Calculated properties

PBEsol+D3(BJ) run on NaCl-type LiI finished: volume = 24 Å³/atom; vs observed: volume 27.00 Å³/atom (diffraction)
r2SCAN run on Ag in Fm-3m, Pd substituting for Ag, 6.25% Pd finished: density of states within about 0.4 eV of the Fermi level = 0.268 states/eV per atom
r2SCAN+rVV10 run on AlKF4 in I-4m2, #119, Cs replacing K (Cs_K), 1/8 substitution finished: substitution energy = 0.1 eV
LDA run on Al4CuRu in P4/mmm, #123 finished: density of states within about 0.2 eV of the Fermi level = 0.480 states/eV per atom
PBEsol run on Ni3Sn2 in Pnma, (100) surface, 3.5 Å film finished: mean distance to the nearest neighbour = 2.487 Å, distance between the film's outermost nuclei = 2.852 Å, shortest distance between two atoms = 2.389 Å
AM05+U run on Li8SbAsV2O12 in C2, #5 (remark: not the ground state) finished: net magnetic moment = 0.2 μB/atom
PBE run on NbTa2C3 in P-3m1, #164, neutral C monovacancy (V_C) (next to 3 Nb and 3 Ta), relative to the pure elements, supercell of 24 atoms (remark: doubtful: it includes the strain energy of another functional's geometry) finished: formation energy = 0.6 eV
r2SCAN run on AgIn in C2/m, (100) surface, 9.6 Å film (remark: doubtful: the cells may differ in a second way, such as a distortion that only some of them made, so their differences needn't come from the stated change) finished: surface energy = 0.6 J/m2
r2SCAN run on Sn2Sb2SeTe4 in Cm, #8 finished: formation energy = -0.2 eV/atom
PBEsol run on novgorodovaite (CaCH2O3Cl), neutral Cl monovacancy (V_Cl), cell size N_atoms = 32 finished: net spin moment of the cell = 1 μB, largest spin moment on one atom = 0.093 μB
PBEsol run on cristobalite-type GeO2 in P4_12_12, #92 (remark: doubtful) finished: volume = 15 Å³/atom; vs observed: GeO2 (P42/mnm): volume 9.26 Å³/atom (diffraction)
PBEsol run on AlLaSi in I4_1md, #109, Ge replacing Si (Ge_Si), 1/10 substitution finished: substitution energy = -0.1 eV